Computed values

PBE run on CoAg (Pmmn) finished: N(E) within ~0.4 eV of EF = 1.049 states/eV per atom, spin polarisation in the vicinity of the Fermi level = -72.56 %, largest local magnetic moment (spin contribution) = 1.795 μ_B, relative energy E_rel (reference: P-6m2 ordering) = -29.44 meV per atom
r²SCAN run on rhombohedral Hf3Zr3AlGe (R-3, No. 148) finished: N(E) within ~0.4 eV of EF = 1.052 states/eV per atom
PBE run on trigonal Sn7Si5 (P3m1, No. 156), at 0.5 GPa finished: N(E) within ~0.4 eV of EF = 0.189 states/eV per atom
PBE+SOC run on CuO, two-dimensional crystal finished: N(E) within ~0.4 eV of EF = 0.449 states/eV per atom
PBEsol run on monoclinic Cu6Al5 (C2/c, No. 15) finished: N(E) within ~0.4 eV of EF = 0.342 states/eV per atom
LDA run on Si4GeC2Sn (Cm) finished: N(E) within ~0.4 eV of EF = 0.233 states/eV per atom
GFN1-xTB (tight binding) run on orthorhombic Mo3ReS8 (Pmm2, No. 25), ε_[100] = +0.5%, uniaxial finished: N(E) within ~0.4 eV of EF = 0.236 states/eV per atom
rev-vdW-DF2 run on trigonal NbWS4 (P-3m1, No. 164) (remark: doubtful) finished: N(E) within ~0.4 eV of EF = 0.356 states/eV per atom
RPBE run on cubic PtBi2 finished: N(E) within ~0.4 eV of EF = 0.359 states/eV per atom
r2SCAN+rVV10 run on cubic Cu4Zn4AsP3 (P-43m, No. 215), -1.5% isotropic strain within the (001) plane finished: N(E) within ~0.4 eV of EF = 0.057 states/eV per atom, mean in-plane stress (negative in compression) = -1.696 GPa
PBE run on orthorhombic HfTi3Se5O3 (Pmm2, No. 25), at 9 GPa finished: N(E) within ~0.4 eV of EF = 0.243 states/eV per atom
PBE run on WMo7N8 (P-6m2), +0.8% biaxial strain in the (0001) plane finished: N(E) within ~0.4 eV of EF = 0.417 states/eV per atom, strain-induced change in total energy = 2.532 meV per atom, mean in-plane stress (negative in compression) = 5.442 GPa
rVV10 run on monoclinic ordered MoSe0.75Te1.25 (Pm, No. 6), +3% uniaxial deformation along [010], cell otherwise fixed (remark: doubtful: the average over energy may be far from the value at the Fermi level itself, and can even change the other way) finished: N(E) within ~0.4 eV of EF = 0.379 states/eV per atom
PBE run on trigonal Te2SeO9 (P-3m1, No. 164), at 12 GPa (remark: doubtful) finished: N(E) within ~0.4 eV of EF = 0.257 states/eV per atom
PBE run on CsNaCd8Bi6 (Pmmm), +1.5% biaxial strain in the (001) plane finished: N(E) within ~0.4 eV of EF = 0.292 states/eV per atom, mean in-plane stress (negative in compression) = 0.183 GPa
PBEsol run on hexagonal Hf4AlN3 (P63/mmc, No. 194), -1% isotropic strain within the (0001) plane finished: N(E) within ~0.4 eV of EF = 0.220 states/eV per atom, strain-induced change in total energy = 3.548 meV per atom, mean in-plane stress (negative in compression) = -4.285 GPa
PBEsol run on orthorhombic InAg3O2 (Cmme, No. 67) finished: N(E) within ~0.4 eV of EF = 0.134 states/eV per atom
PBEsol run on orthorhombic Fe3Ni3O8 (Imm2, No. 44), ε_[001] = -1.6%, uniaxial (remark: doubtful) finished: N(E) within ~0.4 eV of EF = 0.574 states/eV per atom, spin polarisation in the vicinity of the Fermi level = -85.64 %, largest local magnetic moment (spin contribution) = 3.105 μ_B, strain-induced change in total energy = 0.942 meV per atom, uniaxial stress (+ tensile, − compressive) = -2.138 GPa
PBE run on orthorhombic MgNi2P (Pnma, No. 62), ε_[001] = +0.5%, uniaxial finished: N(E) within ~0.4 eV of EF = 0.385 states/eV per atom
r2SCAN+SOC run on monoclinic Ti3NbO8 (P2/m, No. 10), +3% biaxial strain parallel to (100), zero out-of-plane strain (remark: doubtful) finished: N(E) within ~0.4 eV of EF = 0.393 states/eV per atom
GFN1-xTB (tight binding) run on hexagonal ordered NbS0.5Se1.5 (P-6m2, No. 187), +0.5% isotropic strain within the (0001) plane finished: N(E) within ~0.4 eV of EF = 1.061 states/eV per atom, strain-induced change in total energy = 0.486 meV per atom, mean in-plane stress (negative in compression) = 0.496 GPa
PBE+D3(BJ) run on trigonal Zr2WMoS8 (P3m1, No. 156), ε_[1-100] = +1.5%, uniaxial (remark: doubtful) finished: N(E) within ~0.4 eV of EF = 0.157 states/eV per atom
PBE run on orthorhombic NbMnP (Pnma, No. 62), -3% uniaxial deformation along [010], cell otherwise fixed finished: N(E) within ~0.4 eV of EF = 0.768 states/eV per atom, spin polarisation in the vicinity of the Fermi level = -41.73 %, largest local magnetic moment (spin contribution) = 1.157 μ_B, uniaxial stress (+ tensile, − compressive) = -9.438 GPa; vs observed: unstrained NbMnP (orthorhombic Pnma): ordered moment 1.2 μB (for Mn, earlier magnetic structure determination)
PBE+D3(BJ) run on trigonal HfTiSSe3 (P3m1, No. 156) finished: N(E) within ~0.4 eV of EF = 0.227 states/eV per atom